Calculated properties

Formula; Space group; System; Method; Remark; Result; lab value
rhombohedral C1 Mg1 N2; R-3m; sodium substituting for magnesium (Na_Mg), substitution level 1/16; rev-vdW-DF2; doubtful: it includes the strain energy of another functional's geometry; energy of substitution 2.85 eV; -
monoclinic Cu2 Hf1 S3; P21/m; (1 0 0) facet, 6.0 Å slab; rev-vdW-DF2; -; computed energy band gap 0.81 eV; -
hexagonal B6 Lu2 Mg1; P6/mmm; -; GGA-PBEsol; -; "c33 352.9 GPa; c44 148.4 GPa; ω_max(Γ) of the simulation cell 690.3 cm^-1; Voigt-Reuss-Hill Poisson ratio ν_VRH 0.137; aggregate compressional wave velocity V_P 7.167 km s⁻¹; transverse elastic wave velocity in the polycrystal 4.649 km s⁻¹"; -
triclinic Cd3 Pb4 S5 Te2; P1; neutral lead vacancy (V_Pb) (site 2 of 4), 28-atom supercell, referenced to the pure elements; PET-OMat-S (machine-learned potential); -; formation energy E_f 1.55 eV; -
cubic Ac1 Cl4 Cs1; Fd-3m; -; GGA-PBEsol; -; heat of formation -2.33 eV atom⁻¹; -
Hf5ZrCo4; P4/mmm; (110) surface, 4.4 Å film; GGA-PBEsol; -; "average DOS within approximately ±0.2 eV of the Fermi level 0.925 states/eV per atom; maximum site-projected spin moment 0.000 Bohr magnetons"; -
CaYZn4; Immm; (100) surface, 4.4 Å film; r²SCAN; -; specific surface energy 1.03 J/m^2; -
orthorhombic Cd5 Se5 Te1 Zn1; Pmm2; neutral selenium vacancy (V_Se) (site 4 of 5), 24-atom supercell, referenced to the pure elements; MACE-MPA-0 (machine-learned potential); -; formation energy E_f 2.56 eV; -
tetragonal Ca1 N2 Si1; I-42d; (1 1 0) facet, 3.7 Å slab; r²SCAN+D3(BJ)-ATM; -; specific surface energy 1.78 J/m^2; -
orthorhombic Al1 Cu1 S1 Te1; I212121; tin substituting for aluminum (Sn_Al), substitution level 1/8; LDA; doubtful: it includes the strain energy of another functional's geometry; energy of substitution 1.86 eV; -
tetragonal Ba1 Mn2 O5 Sr1; P4/mmm; -; r²SCAN; not the ground state; "unit-cell parameter a 3.911 Å; lattice constant c 7.795 Å"; -
rhombohedral O3 Sn1 Zn1; R32; germanium substituting for tin (Ge_Sn), 25% Ge-doped; r²SCAN; -; "computed largest gap near E_F 1.938 eV; computed occupied-unoccupied gap 1.938 eV"; undoped O3 Sn1 Zn1 (R-3): band gap = 3.7 eV (powder, optical absorption)
tetragonal As2 Ga3 Sb1; P-4m2; neutral gallium on the arsenic site (Ga_As) (site 1 of 3), 24-atom supercell, referenced to the pure elements; OFR2; doubtful: it includes the strain energy of another functional's geometry; formation energy E_f 1.60 eV; -
orthorhombic Al2 Ti1; Pmmn; (0 1 0) facet, 9.4 Å slab; LDA; doubtful: it includes the strain energy of another functional's geometry; specific surface energy 1.81 J/m^2; -
monoclinic La6 S2 Sb1 Te3; C2/m; selenium substituting for sulfur (Se_S), substitution level 1/6; r²SCAN; -; "unit-cell parameter a 7.679 Å; b lattice parameter 13.30 Å; lattice constant c 7.862 Å; avg. dopant–NN distance (6 neighbors) 3.074 Å; per-atom volume change ΔV/V_0 0.595 %"; -
monoclinic Al7 Ti1; C2/m; neutral titanium interstitial (Ti_i), Al-rich case, periodic cell with 32 atoms; r²SCAN; -; formation energy E_f 2.96 eV; -